DFT results

formula  symmetry  case  theory  remark  result  measured
Ta2NbN3  P3  -2.4% uniaxial strain along [11-20]  RPBE  doubtful: the average over energy may be far from the value at the Fermi level itself, and can even change the other way  electronic density of states near the Fermi level (within about 0.4 eV) 0.124 states/eV per atom  -
tungsten molybdenum sulfide W2MoS6  P3m1  +3% biaxial strain in the (0001) plane, other dimensions held  rVV10  -  E(ε) − E(0) 26.92 meV/atom; ⟨σ∥⟩ (tension positive) 7.298 GPa  -
stannite silver zinc tin sulfide  -  +1.5% biaxial strain in the (110) plane, other dimensions held  HSE06@PBE  -  theoretical Eg 1.16 eV  -
Hf3ZrO8  I-42m  -3% uniaxial strain along [001], other dimensions held  PBEsol  -  electron effective mass m* 0.73 m₀  -
KS  P-62m  -  PBE  -  electron effective mass m* 0.52 m₀  -
cadmium diphosphide (CdP2)  I4122  -  HSE06@PBE  -  theoretical minimum vertical band gap 2.095 eV  CdP2 (P43212): band gap = 2.02 eV (single crystal, 293 K)
tantalum niobium carbide Ta6NbC7  Immm  -  PET-OMAD-S (machine-learned potential)  -  atomic volume 11.0 Å³ per atom  -
NbP  P63/mmc  started as NiAs type  PET-OMat-S (machine-learned potential)  -  compression modulus 173 GPa  NbP (I41md): bulk modulus = 207 GPa (synchrotron XRD in a diamond anvil cell)